Simulation summary

barium vanadium sulfide (P63/mmc, #194), strained +1.5% in shear between [0001] and [1-100]; optB88-vdW; net magnetic moment: 0.14 μB/atom
chalcopyrite silver gallium telluride; DFT-r2SCAN; lattice constant a: 6.356 Å; lattice constant c: 12.14 Å; density: 5.862 g/cm³; mean distance to the nearest neighbour: 2.678 Å; vs expt.: a = 6.301, c = 11.96 Å (chalcopyrite, 298 K), density = 6.05 g/cm³ (chalcopyrite, X-ray)
NbRuCN (P3m1, #156); PW91; density of states within about 0.2 eV of the Fermi level: 0.642 states/eV per atom; mean Fermi velocity: 2.993 10⁵ m/s
B2 ruthenium aluminide (Pm-3m, #221), -0.75% (111) biaxial strain; AM05; density of states within about 0.2 eV of the Fermi level: 0.763 states/eV per atom; mean Fermi velocity: 5.745 10⁵ m/s; energy relative to the unstrained cell: 2.058 meV/atom; mean in-plane stress, positive in tension: -3.512 GPa
TaNbMo (P3m1); MACE-MPA-0 (machine-learned potential); bulk modulus: 233 GPa; vs expt.: TaNbMo (bcc, Im-3m): bulk modulus = 174 GPa (polycrystal, as laser-clad deposit, some gas porosity)
ordered Ge0.875Sn0.125 (P3m1, #156), +1.5% (0001) biaxial strain; DFT-PBE (remark: without LO-TO splitting); highest zone-center phonon frequency: 264 cm-1; vs expt.: Ge0.875Sn0.125 (alloy, diamond cubic, biaxially strained, Fd-3m): highest zone-centre phonon = 295 cm⁻¹ (film, 125 K, Raman spectroscopy)
Nb2ZrN3 (P2/m); DFT-r2SCAN; computed band gap: 0.00 eV
NiPt (P-6m2, #187), ε_[0001] = +1.2%, uniaxial; MEAM (force field); volume: 13.3 Å³/atom
ordered Sn0.2Ge0.1Si0.7 (Imm2, #44); DFT-PBEsol; formation energy: 0.10 eV/atom
ordered Sn0.5Si0.5O2 (F-43m, #216); AM05 (remark: doubtful); hole mass (harmonic mean over directions): 2.218 m_e
SnZnSSe, nanosheet, uniaxial strain of -1% in the sheet plane, transverse to the shortest primitive vector; DFT-PBEsol; transverse strain in the plane: 0.274 %
tungsten trisulfide (P4/ncc, #130); DFT-PBEsol; formation energy: -0.35 eV/atom
Y4Sb2Se3 (P-43m, #215), in the unit cell of Y4Sb2Te3; DFT-HSE06; computed band gap: 0.94 eV
copper(II) hexafluorotitanate (P-1, #2); DFT-r2SCAN; largest spin moment on one atom: 0.805 μB
Mg2Zn2STe3 (Pmm2, #25), in the unit cell of Mg2Cd2STe3; DFT-r2SCAN; computed smallest direct gap: 1.530 eV
Ca2AuInO4 (P4/mmm, #123); RPBE; formation energy: -1.53 eV/atom
Li2MgSnGe2 (R3m, #160), -0.8% (0001) biaxial strain; DFT-PBE; density of states within about 0.2 eV of the Fermi level: 0.153 states/eV per atom; energy relative to the unstrained cell: 0.931 meV/atom; mean in-plane stress, positive in tension: -0.794 GPa
Y2Sc3AlN6 (Cm, #8); MACE-MPA-0+D3(BJ) (machine-learned potential); bulk modulus: 164 GPa
LaCuZn (Imm2, #44); PET-OMat-S (machine-learned potential); lowest optical phonon at the zone centre (negative if imaginary): 50.61 cm⁻¹
ScGe2SbSe5, sheet, +3% biaxial strain in its plane; DFT-PBEsol (remark: doubtful); electron affinity: 4.62 eV
Ca2Zn3Se2Te3 (R3m, #160); PBEsol+U; hole mass (harmonic mean over directions): 0.455 m_e
zirconium trisulfide, nanosheet; DFT (LDA); electron affinity: 5.16 eV
ordered Cd0.5Zn0.5O (P3m1, #156), +2% biaxial strain in (0001), no Poisson relaxation; DFT-PBE; mean distance to the nearest neighbour: 2.068 Å; shortest distance from Zn to its first shell of neighbours: 1.987 Å; longest distance from Zn to its first shell of neighbours: 2.100 Å
ZrPI (P3m1, #156); vdW-DF2; volume: 31.3 Å³/atom